Simulation summary

Compound & Space group & System & Functional & Remark & Result & lab value \\
\hline
bismuth titanium niobate & P2$_1$ & - & DFT-r2SCAN & - & shear modulus 54 GPa; Young's modulus 130 GPa & - \\
stannite Cu2CdGeSe4 & I-42m & - & r²SCAN, with faces that a learned potential relaxed and DFT didn't & - & formation energy of a 5 nm particle, from slabs that a learned potential relaxed and DFT didn't -0.312 eV per atom & - \\
RbGa3 & I-4m2 & - & DFT-HSE06 & - & computed band gap 0.56 eV & - \\
La2BiTe & I41/amd & (001) surface & r²SCAN+rVV10 & - & work function 3.06 eV & - \\
Gd3Al5O12 & Ia-3d & - & DFT-r2SCAN & - & formation energy -3.52 eV/atom & - \\
N$_3$Sc$_2$Zr & P-3m1 & (10-12)-oriented surface & DFT-r2SCAN & - & surface energy 1.47 J/m2 & - \\
CaTe$_4$Y$_2$ & P2/m & H$_{\mathrm{i}}$ defect & r²SCAN+rVV10, against HSE06's band edges & - & defect's deepest level, from the nearer band edge 0.49 eV; defect's donor level, below the conduction-band bottom 0.49 eV; defect's acceptor level, above the valence-band top 0.73 eV; formation energy of interstitial H⁺ at the valence-band top 0.90 eV & - \\
Ca$_{16}$CuO$_{32}$Si$_7$ & P1 & (111)-oriented surface & DFT-r2SCAN & may be polar & surface energy 1.04 J/m2 & - \\
Hf$_3$Ni$_7$ & P-1 & (10-2)-oriented surface, no spin & DFT-r2SCAN & - & surface energy 2.41 J/m2 & - \\
BeCN$_2$ & I-4m2 & - & DFT-r2SCAN & - & density 2.15 g/cm³; energy above competing phases 57 meV/atom; cohesive energy 5.79 eV/atom & - \\
Lu2MoO6 & C2/c & - & DFT-r2SCAN & - & net magnetic moment 0.00 μB/atom & - \\
FeIr$_3$ & Pm-3m & (111)-oriented surface & DFT-r2SCAN & - & adsorption energy of O by r2SCAN 0.15 eV; adsorption energy of N by r2SCAN -1.05 eV; adsorption energy of N less that of O by r2SCAN -1.194 eV & - \\
cadmium pyrophosphate & C2/c & - & the study of doping limits (r²SCAN, against HSE06's band edges) & - & n-type doping limit below the conduction-band bottom 0.27 eV; p-type doping limit above the valence-band top 0.82 eV & - \\
MgO$_{32}$Sr$_7$Ti$_{12}$ & Cm & - & DFT-HSE06 & - & formation energy -3.20 eV/atom & - \\
inverse spinel zinc orthostannate & Imma & ion: H, by: interstitial, directions: 1 & a learned potential (on structures that it relaxed and DFT didn't) & - & migration barrier for interstitial H along the easiest path, by a learned potential 0.258 eV & - \\
Pt$_5$V & Cmmm & - & OFR2 & - & net magnetic moment 0.00 μB/atom & - \\
GaO$_3$Sc & P6$_3$cm & (11-20)-oriented surface & G0W0@r²SCAN, with the vacuum from r²SCAN & - & electron affinity by G0W0 at the most stable face 2.47 eV; ionisation energy by G0W0 at the most stable face 7.99 eV & - \\
GeSe$_6$Si$_2$ & C2/c & - & the study of doping limits (r²SCAN+rVV10, against HSE06's band edges) & - & n-type doping limit below the conduction-band bottom -0.295 eV; p-type doping limit above the valence-band top -0.19 eV & - \\
full-Heusler NbNi$_2$Sn & - & - & DFT-r2SCAN & - & volume 14.5 Å³/atom & volume 14.74 Å³/atom (diffraction) \\
TlLuS2 & R-3m & - & DFT-r2SCAN & - & volume 25.1 Å³/atom & - \\
Ge$_3$NNd$_5$ & P6$_3$/mcm & - & DFT-r2SCAN & - & volume 24.7 Å³/atom & - \\
P$_2$Pd$_3$Y & C2/m & (11-3)-oriented surface & RPBE & - & adsorption energy of CO by RPBE -0.848 eV & - \\
Ce$_2$Ga$_{10}$Ni & I4/mmm & - & DFT-r2SCAN & - & formation energy -0.51 eV/atom & - \\
Pd$_3$Sr$_4$Zn & Pmm2 & - & r²SCAN+rVV10 & - & computed band gap 0.00 eV & - \\
GeLa$_2$S & I4$_1$/amd & (100)-oriented surface & r²SCAN+rVV10 & - & work function 3.27 eV & - \\
AsBiCdSn & R3m & - & RPBE & on (01−12) & double layer's capacitance in RPBE 15.6 μF/cm²; potential of zero charge in RPBE -0.67 V & - \\
Sb$_5$TeY$_6$ & C2/m & (10-1)-oriented surface & r²SCAN+rVV10 & - & surface energy 0.71 J/m2 & - \\
Cr$_8$F$_{48}$Mg$_3$Sb & P-1 & - & r²SCAN+U+rVV10 & - & shear modulus 17 GPa; Young's modulus 41 GPa & - \\
CsLaMnSe$_3$ & Cmcm & (010)-oriented surface, slab: large & RPBE & - & adsorption energy of N by RPBE 1.98 eV & - \\
double perovskite lanthanum magnesium titanate & - & - & NEVPT2 & - & energy of Ni²⁺'s ³T2 band 1.104 eV; energy of Ni²⁺'s ³T1(F) band 1.86 eV; energy of Ni²⁺'s ³T1(P) band 3.43 eV & - \\
silver(II) nitrate & C2/c & - & r²SCAN+rVV10 & - & volume 13.6 Å³/atom & - \\
Cd2Pb2As3N & C2 & - & r²SCAN+rVV10 & - & net magnetic moment 0.00 μB/atom & - \\